Calculated properties

At the HSE06 level, Al4SnGeTe2 (space group I-4) shows an a of 6.098 angstrom, a cell length c of 12.26 angstrom, a ρ of 4.038 g/cc, an average distance from each atom to its closest neighbor of 2.560 angstrom, a smallest first-neighbour distance of germanium of 2.470 angstrom and a longest Ge–X distance (X = first-shell neighbor) of 2.470 angstrom.
In experiments on Al1 F6 Na3 (P21/c) at ambient pressure, the volume is 11.79 Å³/atom (295 K, diffraction). According to PBEsol, Al1 F6 Na3 (space group I4/mmm) (under an applied pressure of 20 GPa) has a mean atomic volume of 11.2 Å³ per atom.
As measured, Ca1 O4 S1 (Cmcm) has a volume of 12.76 Å³/atom (diffraction). According to AM05, Ca1 O4 S1 (space group I41/a) has a mean atomic volume of 11.5 Å³ per atom.
At the r2SCAN level, Cd2 Mg1 S3 (space group I4/mmm) shows a ρ of 4.892 g/cc, an average distance from each atom to its closest neighbor of 2.665 angstrom, an a of 3.808 angstrom, a cell length c of 16.17 angstrom and an average of the 6 shortest interatomic distances from the Mg site of 2.674 angstrom.
At the PBEsol level, Mn1 Ni4 Pd2 Pt1 (space group P4/mmm) shows a density of states within about 0.2 eV of the Fermi energy of 1.467 states/eV per atom, a spin polarization ratio near the Fermi energy of -39.56 %, an arithmetic mean of the Voigt and Reuss shear moduli of 87.77 GPa, an isotropic Young's modulus in the Voigt–Reuss–Hill (VRH) scheme of 229.9 GPa, a C11 of 282.0 GPa and a C12 of 166.8 GPa.
According to PBEsol, Al1 Ta5 (space group C2/m) has a θD^el of 260.5 K.
At the PBEsol level, Fe1 Mn4 N2 Si2 V1 (space group I422) (remark: doubtful) shows a ρ of 6.668 g/cc, an average distance from each atom to its closest neighbor of 1.984 angstrom, an a of 5.164 angstrom, a cell length c of 7.670 angstrom and an average of the 8 shortest interatomic distances from the Si site of 2.470 angstrom.
At the AM05 level, Rh7 Ti1 (space group Fm-3m) (remark: doubtful: the k-mesh, or the interpolation on it, may be too coarse) shows a density of states within about 0.2 eV of the Fermi energy of 0.846 states/eV per atom.
According to r2SCAN, BaAg2PbSSe3 (space group Cm) (on the lattice of BaAg2GeSSe3) has an average distance from each atom to its closest neighbor of 2.637 angstrom and an average of the 4 shortest interatomic distances from the Pb site of 2.839 angstrom.
According to r2SCAN, Cu2 Mg1 Te4 Ti1 (space group I-42m) has a formation energy of -0.51 eV/atom.
According to PBEsol+DMFT, Co3 Ni1 Si4 Zr4 (space group I-42m) has a largest lasting magnetic moment of any d shell in the paramagnetic regime of 0.363 μ_B, a largest instantaneous d-shell magnetic moment of 1.419 μ_B and a mass enhancement factor of 1.250.
At the PBEsol level, Ba3 Co2 O9 Sr1 (space group P-3m1) shows a density of states within about 0.4 eV of the Fermi energy of 0.590 states/eV per atom, a spin polarization ratio near the Fermi energy of -84.28 % and a maximum local spin moment of 1.266 μ_B.
According to LDA, Hg1 Pb4 S1 Se4 (space group R3m) (remark: doubtful: it includes the strain energy of another functional's geometry) has a formation energy of -0.27 eV/atom.
At the MACE-MPA-0 (machine-learned potential) level, Ti6GeSb (space group Pm-3) shows a minimum optical phonon frequency ω_min at the Γ point (imaginary modes negative) of 120.6 cm⁻¹.
At the SevenNet-0 (machine-learned potential) level, V4AgAuS8 (space group Cm) shows a mean atomic volume of 19.4 Å³ per atom.
According to rev-vdW-DF2, Hf1 S2 Se2 Sn1 (space group P-3m1) has a mean atomic volume of 24.1 Å³ per atom.
According to PET-OMAD-S (machine-learned potential), C2 Ge2 Si1 (space group C2/m) has a mean atomic volume of 13.3 Å³ per atom.
At the HSE06 level, B8 Cr1 W1 (space group Pmn21) (under an applied pressure of 8 GPa) shows a calculated electronic band gap of 0.00 eV.
At the LDA level, CaSnCl4 (space group C2/m) shows a calculated electronic band gap of 2.78 eV.
According to SevenNet-l3i5 (machine-learned potential), Y2Mn3CrSi4 (space group P-4m2) has an arithmetic mean of the Voigt and Reuss shear moduli of 56.35 GPa, an isotropic Young's modulus in the Voigt–Reuss–Hill (VRH) scheme of 146.5 GPa, a C11 of 177.2 GPa, a C12 of 94.60 GPa, a C13 of 87.87 GPa and a C33 of 204.8 GPa.
At the r2SCAN+D3(BJ)-ATM+SOC level, Pt1 Si1 Ta1 (space group Pnma) ((001) biaxial strain, ε = -0.75%) shows a density of states within about 0.4 eV of the Fermi energy of 0.479 states/eV per atom, an E(ε) − E(0) of 1.898 meV/atom and a mean in-plane stress σ∥ (positive = tensile) of -2.742 GPa.
At the vdW-DF-cx level, Hf3Cr2In3 (space group Immm) (spins ferromagnetic) (remark: doubtful: it includes the strain energy of another functional's geometry) shows a formation energy of 0.09 eV/atom.
According to HSE06, Al1 Pd7 (space group I4/mmm) has a density of states within about 0.2 eV of the Fermi energy of 0.747 states/eV per atom.
According to PET-OMat-S (machine-learned potential), NaInTiF6 (space group P312) (remark: without LO-TO splitting) has a highest phonon wavenumber at q = 0 (without LO–TO splitting) of 558 cm⁻¹.